Simulation summary

When Hf₂SSe₃ in P3̄m1 (P3̄m1 ordered phase, 12% dissimilar pairs) is calculated with LDA (remark: doubtful: it includes the strain energy of another functional's geometry), the ΔE_f is -1.48 eV per atom.
We ran PBEsol on LiScO₂ in P6̄m2 (remark: doubtful) and found that its directionally averaged hole effective mass (harmonic mean) is 1.568 m0.
We ran LDA on Cd₃HgTe₄ in P4̄3m and found that its computed lowest direct band-gap energy E_dir is 0.175 eV. Experiment gives Cd0.75Hg0.25Te (alloy, F-43m) an optical gap of 1.15 eV (film, electrodeposited as x = 0.72, annealed at 300 C with Hg loss, optical absorption).
When Pt₂NiIn in C2/m is calculated with LDA, the volume is 14.7 Å³/atom.
We ran PBEsol on LaGaGe in P6̄m2 (remark: doubtful) and found that its DOS near E_F (about ±0.2 eV) is 0.204 states/eV per atom.
When In2NSb in P-4m2 is calculated with PBEsol, the elastic stiffness coefficient c44 is 13.06 GPa.
When CdInAlO4 in R3m (+1.6% biaxial strain in the (11-20) plane, other dimensions held) is calculated with PBEsol, the average nearest-neighbor distance ⟨d_NN⟩ is 2.021 Å, the distance from oxygen to the closest atom in its first coordination shell is 1.869 Å and the first-shell O bond distance (max.) is 2.246 Å.
When Ag₂Al₂Se₃Te in C2 is calculated with PBE, the computed lowest direct band-gap energy E_dir is 1.030 eV.
We ran PET-OMat-S (machine-learned potential) on MgZnO₂ in P3m1 and found that its wavenumber of the lowest-lying optical phonon at the Brillouin zone centre (negative if imaginary) is 131.7 cm-1.
We ran PBEsol on a two-dimensional (2D) nanosheet of HfO₂ (biaxial in-plane strain ε = +1.2%) and found that its valence band maximum below the vacuum level is 7.83 eV.
When InGaSeTe in P6̄m2 (under uniaxial strain of +3.6% in the [112̄0] direction, other dimensions fixed) is calculated with PBE+D3, the E_strained − E_unstrained is 7.431 meV/atom and the uniaxial stress (tension positive) is 2.069 GPa.
When Ga₃SbAs₂ in P3m1 is calculated with LDA, the volume is 24.3 Å³/atom.
When IrCu in P4/mmm is calculated with PW91, the wavenumber of the lowest-lying optical phonon at the Brillouin zone centre (negative if imaginary) is 156.1 cm-1.
When Ba₂VRuO₆ in P4/mmm is calculated with PBE, the volume is 12.8 Å³/atom.
When β-BiI in C2/m (+1.5% uniaxial strain along [100]) is calculated with PBE+D3(BJ), the cell length a is 14.78 Å, the b is 4.354 Å, the cell length c is 10.47 Å, the crystallographic density D_x is 7.038 g/cm3, the average nearest-neighbor distance ⟨d_NN⟩ is 3.090 Å and the distance from iodine to the closest atom in its first coordination shell is 3.114 Å. In the lab, BiI (C2/m) shows a = 14.213, b = 4.423, c = 19.939 Å (single crystal, 295 K, single-crystal X-ray diffraction, on the paper's own axes).
When Ag₃Bi₂SbS₆ in P3̄m1 (at p = 1.5 GPa) is calculated with r²SCAN+D3(BJ), the computed lowest direct band-gap energy E_dir is 1.002 eV.
We ran SCAN on 2H-GaAs and found that its volume is 22.8 Å³/atom. As measured, GaAs (F-43m) has a volume of 22.59 Å³/atom (diffraction).
We ran MS2 on Ca₄PSbO in I4mm (in the Ca₄AsSbO lattice) and found that its computed VBM–CBM gap is 1.48 eV.
We ran PBE+U on Eu₂Pd₅Sn₄ in Cmce and found that its volume is 23.5 Å³/atom.
When SnGeSi₄N₈ in Pm ((001) biaxial strain, ε_∥ = +2.4%, ε_⊥ = 0) is calculated with PBE, the average nearest-neighbor distance ⟨d_NN⟩ is 1.792 Å, the distance from tin to the closest atom in its first coordination shell is 1.973 Å and the first-shell Sn bond distance (max.) is 2.059 Å.
We ran PBEsol on NiCu2 in I4/mmm and found that its crystallographic density D_x is 9.434 g/cm3, its average nearest-neighbor distance ⟨d_NN⟩ is 2.475 Å, its cell length a is 2.488 Å, its cell length c is 10.57 Å and its average distance from the Ni site to its 12 nearest neighbors is 2.479 Å.
When RbZn₄As₃ in P4/mmm ([110] axis strained uniaxially by -0.8%) is calculated with PBEsol, the E_strained − E_unstrained is 0.204 meV/atom and the uniaxial stress (tension positive) is -0.317 GPa.
We ran r²SCAN+D3(BJ) on HfSSe in R3m ([11̄00] axis strained uniaxially by -1.2%) and found that its cell length a is 3.552 Å, its cell length c is 19.09 Å, its crystallographic density D_x is 6.860 g/cm3, its average nearest-neighbor distance ⟨d_NN⟩ is 2.585 Å, its distance from hafnium to the closest atom in its first coordination shell is 2.541 Å and its first-shell Hf bond distance (max.) is 2.683 Å.
We ran MACE-MPA-0 (machine-learned potential) on TaNb in Pm3̄m (remark: without LO-TO splitting) and found that its highest optical phonon frequency at Γ is 182 cm-1.
We ran PBE on Co₂OTe in P2₁/m and found that its cell length a is 5.707 Å, its b is 3.413 Å, its cell length c is 6.009 Å, its crystallographic density D_x is 7.779 g/cm3, its average nearest-neighbor distance ⟨d_NN⟩ is 2.201 Å and its lattice parameter β (conventional cell) is 107.5 degrees.
When In6GaAlN8 in P3m1 (-1.5% biaxial strain in the (0001) plane) is calculated with GFN1-xTB (tight binding), the volume is 15.7 Å³/atom.
We ran PBE on LiCaSn2 in F-43m and found that its DOS near E_F (about ±0.2 eV) is 0.464 states/eV per atom and its ⟨v_F⟩ is 5.597 10⁵ m/s.
We ran PET-OMat-S (machine-learned potential) on Ga₂AlP₂Sb in P3m1 (remark: without LO-TO splitting) and found that its highest optical phonon frequency at Γ is 387 cm-1.
When W₃MoTeSe₇ in Pm (under biaxial strain of -3% in the (001) plane) is calculated with PBE+D3(BJ), the E_strained − E_unstrained is 26.06 meV/atom and the average in-plane normal stress (+ tensile, − compressive) is -6.718 GPa.
When HfTiSi₂ in Pmc2₁ is calculated with PET-OMAD-S (machine-learned potential), the volume is 15.7 Å³/atom.
When NaAg3Al in P6/mmm is calculated with PW91, the volume is 20.0 Å³/atom.
When Ag2CuAl2 in R3m is calculated with PBEsol, the ρ_0λ along c is 10.45 10⁻¹⁶ Ω m².